Simulation summary

Formula & Space group & System & Functional & Result & experimental value \\
\hline
CaLiSb & No. 129 & bismuth replacing antimony, at a (001) biaxial strain of +1% (ordered structure's axes), site fraction 1/8 & DFT-PBEsol & calculated largest energy gap near the Fermi level 0.709 eV; calculated ε(lowest unoccupied) − ε(highest occupied) 0.709 eV & - \\
Ga2In2SSe3 & No. 156 & cadmium replacing gallium (next to 1 Ga and 3 Se), 12.5% Cd doping & PBE+D3(BJ) & calculated largest energy gap near the Fermi level 0.469 eV; calculated ε(lowest unoccupied) − ε(highest occupied) 0.000 eV & - \\
PbCdSSe & No. 160 & indium replacing cadmium, 1 in every 7 substituted & PW91 & calculated largest energy gap near the Fermi level 0.299 eV; calculated ε(lowest unoccupied) − ε(highest occupied) 0.000 eV & - \\
AlInN2 & No. 8 & carbon replacing nitrogen (site 2 of 6), 1 in every 18 substituted & DFT-PBE & calculated largest energy gap near the Fermi level 0.386 eV; calculated ε(lowest unoccupied) − ε(highest occupied) 0.000 eV & Al0.5In0.5N (alloy, wurtzite, P63mc): optical gap 2.56 eV (film, sputtered on sapphire, degenerate n-type 10^20-10^21 cm-3, Burstein-Moss shifted) \\
O3-ScNaO2 & - & lead replacing scandium, 1 in every 7 substituted & DFT-r2SCAN & calculated largest energy gap near the Fermi level 2.268 eV; calculated ε(lowest unoccupied) − ε(highest occupied) 0.344 eV & - \\
Nb2YLaO8 & No. 5 & hydrogen replacing oxygen (site 1 of 4), 6.25% H doping & DFT-PBEsol & calculated largest energy gap near the Fermi level 3.081 eV & - \\
Al4Ga3P7 & No. 160 & - & DFT-HSE06 & calculated largest energy gap near the Fermi level 2.244 eV; calculated ε(lowest unoccupied) − ε(highest occupied) 2.244 eV & - \\
Zn3MgS4 & No. 156 & neutral copper in an interstitial position, calculated in a cell of 32 atoms & DFT-PBEsol & calculated largest energy gap near the Fermi level 1.760 eV; calculated ε(lowest unoccupied) − ε(highest occupied) 0.000 eV & Zn0.75Mg0.25S (alloy, P63mc): band gap 3.95 eV (film, 300 K, optical transmission) \\
4H-carborundum & - & - & PBE+rVV10L & calculated largest energy gap near the Fermi level 2.183 eV; calculated ε(lowest unoccupied) − ε(highest occupied) 2.183 eV & band gap 3.26 eV (4H, indirect) \\
B3As2Sb & No. 156 & tin replacing arsenic (site 1 of 2), 1 in every 8 substituted & DFT-PBEsol & calculated largest energy gap near the Fermi level 0.558 eV; calculated ε(lowest unoccupied) − ε(highest occupied) 0.000 eV & - \\
BiSb3S3Te3 & No. 8 & tin replacing antimony (site 3 of 3), 1 in every 9 substituted & DFT-PBEsol & calculated largest energy gap near the Fermi level 0.543 eV; calculated ε(lowest unoccupied) − ε(highest occupied) 0.000 eV & - \\
GaSe (gallium monoselenide) & No. 187 & zinc replacing gallium (site 2 of 2), 1-in-16 doping, with +1% equibiaxial strain parallel to (0001) & PBE+D3(BJ) & calculated largest energy gap near the Fermi level 0.369 eV; calculated ε(lowest unoccupied) − ε(highest occupied) 0.000 eV & undoped GaSe (P-6m2): band gap 2.0 eV (300 K) \\